Simulation summary

Q: What does Stillinger-Weber (force field) give for Cd4SSeTe2 (R3m)?
A: The average volume per atom is 29.9 Å^3/atom.

Q: What does PET-OMat-S (machine-learned potential) give for C40 VSi2 (P6422)?
A: The average volume per atom is 12.8 Å^3/atom.
In the lab, it shows a volume of 12.82 Å³/atom (diffraction).

Q: What does SevenNet-0 (machine-learned potential) give for HgCdSTe (P4/mmm) (pressurized to 1.5 GPa)?
A: The average volume per atom is 25.1 Å^3/atom.

Task: estimate the optB88-vdW result for MoZrN2 (R-3m).
Answer: average volume per atom 11.2 Å^3/atom

Q: What does LDA give for Sn2GeSiO8 (I-4)?
A: The average volume per atom is 10.0 Å^3/atom.

Task: estimate the MACE-MPA-0 (machine-learned potential) result for MgGeNAs (P3m1).
Answer: average volume per atom 18.2 Å^3/atom

Q: What does PBE+D3(BJ) give for CuPt-ordered InGaSb2 (R3m)?
A: The average volume per atom is 32.4 Å^3/atom.

Q: What does PBEsol give for Mn6PtAl2 (P-62m) (remark: doubtful)?
A: The average volume per atom is 11.7 Å^3/atom.

Task: estimate the PBEsol result for TiWTaN3 (P-62m).
Answer: average volume per atom 10.6 Å^3/atom

Task: estimate the PBEsol result for Ti3SrBa2O9 (Cmmm).
Answer: average volume per atom 12.3 Å^3/atom

Q: What does LDA give for WSnSeTe3 (P3m1)?
A: The average volume per atom is 26.1 Å^3/atom.

Task: estimate the LDA result for face-centered cubic Ni.
Answer: average volume per atom 10.1 Å^3/atom
As measured, it has a volume of 10.94 Å³/atom (diffraction).